First-principles data

[LDA] tetragonal BaMn2Bi2 (space group I4/mmm, No. 139), +2.4% (100) biaxial strain: largest atomic spin magnetic moment = 3.727 μ_B; vs measured: unstrained BaMn2Bi2 (ThCr2Si2-type, I4/mmm): ordered moment = 3.83 μB (single crystal, for Mn, 4 K, single-crystal neutron diffraction)
[PW91] rhombohedral ordered Ga0.5Al0.5P0.5Sb0.5 (space group R3m, No. 160): heat of formation = -0.3 eV/atom
[HSE06@PBE] tetragonal ordered W0.5Mo0.5O3 (space group P4mm, No. 99), -1.5% (001) biaxial strain: theoretical bandgap = 1.8 eV
[LDA] tetragonal CaCdO2 (space group P4/mmm, No. 123): volume = 13 Å^3/atom